Task: estimate the DFT (PBEsol) result for SnGeO4 (P-421m).
Answer: volume 11 Å³ per atom

Task: estimate the HSE06@PBE result for O6Si2Zr (#5).
Answer: calculated band gap 7.0 eV

Q: What does RPBE give for the barium zirconium tin oxide Ba2ZrSnO6 (#123)?
A: The mean electron effective mass is 0.32 electron masses.

Q: What does DFT (PBEsol) give for the indium gallium aluminum nitride InGa3Al2N6 (#156) (biaxially strained by +2% in the (11-20) plane, cell otherwise fixed)?
A: The hole mass (harmonic mean over directions) is 0.631 m_e, the energy relative to the unstrained cell is 11.96 meV/atom and the mean in-plane stress, positive in tension is 8.052 GPa.

In experiments on PbS (Fm-3m), the bulk modulus is 58.6 GPa (galena, single crystal, 298 K, adiabatic).
Task: estimate the DFT (PBE) result for rock salt PbS.
Answer: bulk modulus 53 GPa

Task: estimate the DFT (PBE) result for ClFLi2 (#123) (+3% uniaxial strain parallel to [100]).
Answer: lattice constant c 4.594 Å, density 2.107 g/cm³, mean distance to the nearest neighbour 2.297 Å, shortest distance from Li to its first shell of neighbours 2.297 Å, longest distance from Li to its first shell of neighbours 2.421 Å and mean transverse strain -0.493 %

Task: estimate the r2SCAN meta-GGA result for InSn intermetallic (#67) (external pressure of 1.5 GPa).
Answer: volume 26 Å³ per atom

Measurements on In3Al2P5 (alloy, P63mc) find a band gap of 2.23 eV (nanostructure, 300 K, photoluminescence).
Task: estimate the revPBE+D3 result for the indium aluminum phosphide In3Al2P5 (#119) ((001) plane strained biaxially by -2%).
Answer: calculated band gap 1.4 eV

Q: What does DFT-LDA give for CN2Nb2Ta (#5) (biaxially strained by +3.6% in the (100) plane, cell otherwise fixed)?
A: The mean distance to the nearest neighbour is 2.226 Å, the shortest distance from N to its first shell of neighbours is 2.220 Å and the longest distance from N to its first shell of neighbours is 2.309 Å.

Task: estimate the SCAN result for CN4V4Zr (#160) (external pressure of 7.5 GPa).
Answer: density of states within about 0.2 eV of the Fermi level 0.627 states/eV per atom

Task: estimate the DFT (PBE) result for the zirconium platinum germanide ZrPtGe2 (#31) (+3% shear, axes [010] and [100]).
Answer: calculated band gap 0.0 eV

When BiFeO3 (perovskite) is measured, the saturation moment per atom is 0.01 μB (in a saturating field, 5 K, weak ferromagnetism of canted antiferromagnet, epitaxial film, SQUID magnetometry).
Task: estimate the r2SCAN meta-GGA result for BiFeO3 (R3m) (at 2.5 GPa) (remark: doubtful).
Answer: net magnetic moment 0.8 μB per atom

Q: What does PET-MAD-S 1.6 (machine-learned potential) give for Mg10TlGa intermetallic (#5)?
A: The volume is 22 Å³ per atom.

Task: estimate the r2SCAN meta-GGA result for the scandium gallium oxide ScGaO3 (#8).
Answer: formation energy -2.9 eV per atom

Task: estimate the DFT (PBEsol) result for Na4LiF5 (R-3m).
Answer: formation energy -2.7 eV per atom

Task: estimate the DFT (PBEsol) result for a sheet of GaSe (+1.6% uniaxial strain along a shortest lattice vector, other dimensions held).
Answer: mean distance to the nearest neighbour 2.457 Å, height between the outermost atoms 4.782 Å, shortest distance from Se to its first shell of neighbours 2.471 Å and longest distance from Se to its first shell of neighbours 2.480 Å

Q: What does PBE+U give for the cobalt indium fluoride CoInF5 (#63)?
A: The largest spin moment on one atom is 2.810 μB.

Task: estimate the PBE+U result for Li3V3TiO8 (P21/c).
Answer: net magnetic moment 0.0 μB per atom

Q: What does DFT (PBE) give for the gallium aluminum nitride GaAl3N4 (#215)?
A: The lowest optical phonon at the zone centre (negative if imaginary) is 241.0 cm⁻¹.

Q: What does DFT (PBE) give for MgPb2S2Se (#71) ((001) plane strained biaxially by -2.4%) (remark: doubtful)?
A: The static dielectric constant is 62.

Task: estimate the DFT (PBE) result for GeO4Si (#4) ((001) plane strained biaxially by +3%).
Answer: calculated band gap 4.2 eV

Q: What does DFT (PBEsol) give for ε-Ag3Sn (Pmmn) (+2.4% biaxial strain in the (001) plane, other dimensions held)?
A: The mean in-plane stress, positive in tension is 4.497 GPa.

Task: estimate the CHGNet 0.3.0+D3(BJ) (machine-learned potential) result for Li2O6SbTa (#146).
Answer: lowest optical phonon at the zone centre (negative if imaginary) 95.01 cm⁻¹

Task: estimate the HSE06@PBE result for a sheet of Bi2In2Se3TeS2.
Answer: calculated band gap 1.9 eV

Q: What does rev-vdW-DF2 give for GeO2Zn (#12)?
A: The calculated band gap is 0.9 eV.

Task: estimate the PET-OMat-S (machine-learned potential) result for CoCuSn2 intermetallic (#31).
Answer: shear modulus (Hill average) 31.15 GPa and Young's modulus (Hill average) 84.19 GPa

Task: estimate the DFT-LDA result for GeHg4Se8Sn (#5) (+1.2% uniaxial strain parallel to [010]).
Answer: calculated smallest direct gap 0.214 eV

Task: estimate the PET-OMat-S (machine-learned potential) result for the lanthanum manganese tin oxide La2MnSnO6 (#12).
Answer: lowest optical phonon at the zone centre (negative if imaginary) 38.27 cm⁻¹

Task: estimate the DFT-LDA result for Co3GeSi2Ti3 (#189).
Answer: volume 12 Å³ per atom

Experiment gives unstrained Ba2O6WZn (Fm-3m) a volume of 13.37 Å³/atom (diffraction).
Task: estimate the DFT (PBEsol) result for double perovskite Ba2O6WZn (+2.4% uniaxial strain parallel to [110]).
Answer: volume 13 Å³ per atom

Q: What does SevenNet-0 (machine-learned potential) give for GeNi4Si3 (#6)?
A: The volume is 13 Å³ per atom.

Task: estimate the PET-OMat-S (machine-learned potential) result for GaO6Pb2Sb (#123).
Answer: shear modulus (Hill average) 78.94 GPa, Young's modulus (Hill average) 200.1 GPa, elastic constant C11 270.5 GPa, elastic constant C12 92.80 GPa, elastic constant C13 87.26 GPa and elastic constant C33 220.0 GPa